DFT results

crystal	symmetry	system	theory	remark	result	experiment
CuGaW2O6	R3, #146	-	r2SCAN+SOC	-	density of states within about 0.2 eV of the Fermi level 0.512 states/eV per atom	-
CuAg2	Fmmm, #69	-	MACE-MPA-0 (machine-learned potential)	doubtful: the cells may differ in a second way, such as a distortion that only some of them made, so their differences needn't come from the stated change	volume 16.0 Å³ per atom	-
MnGe2I6	C2/m, #12	-	rVV10	doubtful	mean electron mass 1.58 electron masses	-
MnRu2Sn	R-3m	on the lattice of MnRu2Ga	PBEsol	-	density of states within about 0.4 eV of the Fermi level 0.588 states/eV per atom; highest zone-centre vibration of the computed cell 294.3 cm⁻¹; largest spin moment on one atom 2.958 μB	unstrained MnRu2Sn (Fm-3m): ordered moment = 3.4 μB (for Mn, 15 K, neutron powder diffraction)